Computed values

Task: estimate the HSE06 result for V2Mg4CuO10 (C2/m) (remark: the magnetic order is undecided).
Answer: total magnetic moment per atom 0.0 μB per atom

Task: estimate the r2SCAN+rVV10 result for Ge5C2F2 (P-1).
Answer: calculated density 4.21 g/cm^3, E_coh 4.83 eV atom⁻¹ and DOS(EF) 0.038 per eV per atom

Task: estimate the r2SCAN+rVV10 result for Sn2Sb2Te5 (P-3m1).
Answer: calculated density 6.30 g/cm^3, energy relative to competing phases 17 meV per atom, E_coh 2.94 eV atom⁻¹ and DOS(EF) 0.07 per eV per atom

Task: estimate the r²SCAN result for In2CoTb (Pmma).
Answer: ΔEf -0.4 eV atom⁻¹

Q: What does SCAN give for TiMnN2 (P2/c)?
A: The ΔEf is -1.2 eV atom⁻¹.

Q: What does r²SCAN give for TeO3 (Im-3)?
A: The atomic volume is 12 Å^3/atom.
Experiment gives TeO3 (R-3c) a volume of 11.27 Å³/atom (diffraction).

Q: What does r2SCAN+U give for Cu5Nd4O11 (C2/m)?
A: The atomic volume is 13 Å^3/atom.

Q: What does r2SCAN+U give for Li2CuVO4 (Pna21)?
A: The ΔEf is -2.1 eV atom⁻¹.

Q: What does r2SCAN+U give for Li2Sr12Mn4Ru3O27 (P3)?
A: The calculated density is 5.25 g/cm^3 and the energy relative to competing phases is 21 meV per atom.

Q: What does HSEsol give for CsPaSe3 (Pm-3m)?
A: The calculated direct band gap is 1.61 eV, the calculated density is 6.17 g/cm^3 and the energy relative to competing phases is -32 meV per atom.

Task: estimate the r²SCAN result for Be4CuN3 (R-3m).
Answer: total magnetic moment per atom 0.0 μB per atom

Q: What does AMSET (on r2SCAN's bands) give for PdPS (Pbcn)?
A: The μe in the photovoltaic cell is 122.8 cm²/(V s) and the hole mobility in the cell is 11.0 cm²/(V s).

Q: What does r²SCAN give for Mg2Y2O5 (P-3m1)?
A: The atomic volume is 13 Å^3/atom.

Q: What does r²SCAN give for ZnBa2Se3 (Pnma) (no spin)?
A: The calculated density is 5.29 g/cm^3 and the E_coh is 4.07 eV atom⁻¹.

Q: What does r²SCAN give for MgCo3Zn2 (P3m1) (remark: the magnetic order is undecided)?
A: The total magnetic moment per atom is 0.9 μB per atom.

Q: What does r²SCAN give for V2Ti4ZnMg5N12 (C2/m)?
A: The calculated density is 4.61 g/cm^3, the energy relative to competing phases is 51 meV per atom and the E_coh is 5.31 eV atom⁻¹.